{"compound": "BaSrHf2O6", "space_group": "P4/mmm", "method": "DFT-PBEsol", "average volume per atom [Å³/atom]": 14.0}
{"compound": "NiO2", "space_group": "Fd-3m", "method": "r2SCAN0", "calculated Eg (direct) [eV]": 3.701}
{"compound": "SnPbSe2", "space_group": "R-3m", "system": "-3.6% biaxial strain in the (10-10) plane", "method": "DFT-PBEsol", "average volume per atom [Å³/atom]": 26.3}
{"compound": "WTaS2Se2", "space_group": "P-6m2", "system": "+3.38% shear strain between [11-20] and [0001]", "method": "optB88-vdW", "calculated bandgap energy [eV]": 0.00}
{"compound": "Zr3VN4", "space_group": "Pm-3m", "system": "+0.5% biaxial strain in the (001) plane", "method": "SevenNet-l3i5 (machine-learned potential)", "strain energy [meV per atom]": 0.994, "average in-plane stress (σxx + σyy)/2 (tensile > 0) [GPa]": 2.683}
{"compound": "MgHgF3", "space_group": "Pm-3m", "method": "DFT (LDA)", "density of electronic states g(E) within roughly 0.2 eV on either side of the Fermi level [states/eV per atom]": 0.428}
{"compound": "Na2PdC2", "space_group": "P-3m1", "system": "+2% biaxial strain in the (0001) plane, other dimensions held", "method": "DFT-PBEsol", "remark": "doubtful", "static relative permittivity": 13.0}
{"compound": "Zn2PbSn", "space_group": "Pm", "system": "+2% biaxial strain in the (001) plane, other dimensions held", "method": "DFT-PBE", "density of electronic states g(E) within roughly 0.2 eV on either side of the Fermi level [states/eV per atom]": 0.421, "mean magnitude of the group velocity on the Fermi surface [10⁵ m/s]": 10.64, "strain energy [meV per atom]": 5.491, "average in-plane stress (σxx + σyy)/2 (tensile > 0) [GPa]": 1.896}
{"compound": "HfTaC2", "space_group": "P4/mmm", "system": "on the lattice of TiTaC2", "method": "WC", "density of electronic states g(E) within roughly 0.2 eV on either side of the Fermi level [states/eV per atom]": 0.251, "mean magnitude of the group velocity on the Fermi surface [10⁵ m/s]": 8.158}
{"compound": "CdZnSeTe", "space_group": "R3m", "method": "PET-OMAD-S (machine-learned potential)", "E_f [eV atom⁻¹]": -0.50}
{"compound": "α-Si3N4", "space_group": "P31c", "method": "HSE06@PBE", "calculated bandgap energy [eV]": 6.13, "expt.": "optical gap = 5.6 eV (powder, diffuse reflectance edge)"}
{"compound": "GeSSe", "system": "free-standing 2D crystal, -1.5% biaxial strain in its plane", "method": "DFT (LDA)", "remark": "without LO-TO splitting", "highest Γ-point phonon frequency [cm^-1]": 368}
{"compound": "LiZnP", "space_group": "F-43m", "method": "DFT-PBEsol", "Voigt–Reuss–Hill shear modulus [GPa]": 55.02, "E_Hill [GPa]": 130.9, "elastic stiffness constant C11 [GPa]": 135.3, "elastic stiffness constant C12 [GPa]": 37.79, "elastic stiffness constant C44 [GPa]": 59.64}
{"compound": "Sc3B5N8", "space_group": "P3m1", "method": "r2SCAN+D3(BJ)+SOC", "density of electronic states g(E) within roughly 0.4 eV on either side of the Fermi level [states/eV per atom]": 0.252}
{"compound": "Ba2ZrSnO6", "space_group": "P4/mmm", "method": "DFT-PBE", "calculated bandgap energy [eV]": 1.95, "expt.": "BaZr0.5Sn0.5O3 (alloy, Pm-3m): band gap = 4.2 eV (UV-vis diffuse reflectance at room temperature)"}
{"compound": "SnSi9", "space_group": "I-4m2", "system": "+1% uniaxial strain along [001]", "method": "DFT-PBEsol", "strain energy [meV per atom]": 0.720, "tension-positive uniaxial stress [GPa]": 1.098}
{"compound": "zinc-blende InP", "system": "-2% biaxial strain in the (001) plane", "method": "GFN1-xTB (tight binding)", "average volume per atom [Å³/atom]": 26.2, "expt.": "unstrained InP (F-43m): volume = 25.03 Å³/atom (diffraction)"}
{"compound": "WVN2", "space_group": "P4/mmm", "method": "HSEsol", "remark": "doubtful", "magnetic moment per atom [μB/atom]": 0.19}
{"compound": "HfMoTiO6", "space_group": "P3m1", "method": "DFT (LDA)", "magnetic moment per atom [μB/atom]": 0.22}
{"compound": "IrMoO5", "space_group": "Amm2", "system": "-0.8% biaxial strain in the (001) plane", "method": "DFT-PBEsol", "longest Ir bond length in the first coordination shell [Å]": 2.047, "out-of-plane strain ε⊥ for the (001) orientation [%]": 0.355}
{"compound": "Ag2In3", "space_group": "C2/m", "system": "at 1 GPa", "method": "DFT-PBEsol", "mass density [g/cm3]": 8.951, "volumetric strain [%]": -1.526}
{"compound": "ordered Hf0.75Zr0.25O2", "space_group": "P1", "system": "+0.75% biaxial strain in the (001) plane", "method": "DFT-r2SCAN", "average volume per atom [Å³/atom]": 11.2}
{"compound": "Mo3ReS4Se4", "space_group": "P3m1", "method": "MACE-MPA-0 (machine-learned potential)", "remark": "doubtful: it includes the strain energy of another functional's geometry", "E_f [eV atom⁻¹]": -0.59}
{"compound": "ordered In0.5Ga0.5P", "space_group": "P3m1", "system": "-0.75% biaxial strain in the (10-10) plane", "method": "DFT-PBEsol", "electron effective mass [m0]": 0.07, "expt.": "In0.5Ga0.5P (alloy, F-43m): electron mass = 0.092 m_e (film, optically detected cyclotron resonance)"}
{"compound": "NaCuLu2O4", "space_group": "I-4m2", "method": "RPBE", "remark": "doubtful: it includes the strain energy of another functional's geometry", "E_f [eV atom⁻¹]": -2.24}
{"compound": "GeP", "system": "sheet, +2.4% biaxial strain in its plane", "method": "DFT-PBEsol", "remark": "doubtful", "harmonic mean of the directional hole effective masses [m0]": 1.642}
{"compound": "Hg2InAs", "space_group": "P63/mmc", "system": "at 2 GPa", "method": "DFT (LDA)", "remark": "doubtful", "density of electronic states g(E) within roughly 0.2 eV on either side of the Fermi level [states/eV per atom]": 0.250}
{"compound": "Sb2V2P3Cl3", "space_group": "Pmm2", "method": "SevenNet-l3i5 (machine-learned potential)", "remark": "without LO-TO splitting", "highest Γ-point phonon frequency [cm^-1]": 546}
{"compound": "MoWS3Se", "space_group": "Pm", "method": "r2SCAN+D3(BJ)", "calculated Eg (direct) [eV]": 1.637}
{"compound": "Ta3VO10", "space_group": "Cm", "method": "DFT-PBE", "calculated Eg (direct) [eV]": 1.048}
{"compound": "ordered Ga0.75Al0.25N", "space_group": "Pmc21", "system": "+3% uniaxial strain along [100]", "method": "PET-OMAD-S (machine-learned potential)", "average volume per atom [Å³/atom]": 11.3}
{"compound": "CrNbSe4", "system": "free-standing 2D crystal, -1.2% biaxial strain in its plane", "method": "DFT-PBEsol", "work function φ [eV]": 5.02}